[r²SCAN+rVV10] monoclinic NaBeF3 [C2/c, monoclinic]: calculated Eg = 8.09 eV
[HSE06] CdIn2Te4 [I-42m]: calculated Eg = 1.35 eV [observed: CdIn2Te4 (I-4): band gap = 1.26 eV]
[HSE06] scheelite-type PbWO4 [I41/a, tetragonal]: calculated Eg = 4.31 eV [observed: band gap = 3.9 eV (scheelite)]
[HSE06] trigonal Mg2BeBr6 [P-31m, trigonal]: calculated Eg = 5.58 eV
[HSE06] KGeIF2 [P21/m]: calculated Eg = 3.99 eV
[G0W0 with spin-orbit coupling] LiAsSe2 [Cc]: calculated Eg = 1.26 eV [observed: band gap = 1.06 eV (powder)]
[r²SCAN] monoclinic Na2BiInS4 [P2/c, monoclinic]: calculated Eg = 1.44 eV
[HSE06] tetragonal TlCuMgTe2 [I-4m2, tetragonal]: calculated Eg = 1.29 eV
[GW (G0W0@r²SCAN)] orthorhombic K4MgZnO4 [Pban, orthorhombic]: calculated Eg = 5.00 eV
[HSE06] monoclinic Zn2P2S6 [C2/m, monoclinic]: calculated Eg = 3.19 eV [observed: band gap = 3.4 eV]
[r²SCANh] orthorhombic AgMoO2(AsO4) [Pca21, orthorhombic]: calculated Eg = 2.63 eV
[HSE06] hexagonal BaSnN2 [P63/mmc, hexagonal]: calculated Eg = 1.80 eV
[HSE06 with spin-orbit coupling] trigonal CaCd2P2 [P-3m1, trigonal]: calculated Eg = 1.63 eV [observed: band gap = 1.58 eV (powder, photoluminescence)]
[HSE06] orthorhombic TlCrO3 [Pnma, orthorhombic]: calculated Eg = 1.32 eV
[HSE06] CsP4O6Cl [P6/mmm]: calculated Eg = 4.56 eV
[r²SCAN+rVV10] YGeI [P-3m1]: calculated Eg = 0.00 eV
[HSE06] monoclinic ordered Sr1.25Ca0.75Si [Pm, monoclinic]: calculated Eg = 0.83 eV
[HSE06] orthorhombic Li2ZnSiS4 [Pmn21, orthorhombic]: calculated Eg = 4.09 eV [observed: Li2ZnSiS4 (orthorhombic): band gap = 3.9 eV]
[r²SCAN] monoclinic RbC2O2 [C2/m, monoclinic]: calculated Eg = 3.03 eV
[G0W0 with spin-orbit coupling] hexagonal InS [P63/mmc, hexagonal]: calculated Eg = 2.04 eV [observed: InS (Pnnm): band gap = 1.9 eV (single crystal, 300 K, optical measurements)]
[HSE06] TlF-I: calculated Eg = 2.46 eV
[r²SCAN] Ag5Pb2O6 [P-31m]: calculated Eg = 0.00 eV [observed: band gap = 0 eV (a metal, no gap)]
[HSE06] rhombohedral Li4SrSb2 [R-3m, rhombohedral]: calculated Eg = 1.19 eV
[r²SCAN+D4] orthorhombic BiIBrCl [Pnma, orthorhombic]: calculated Eg = 2.75 eV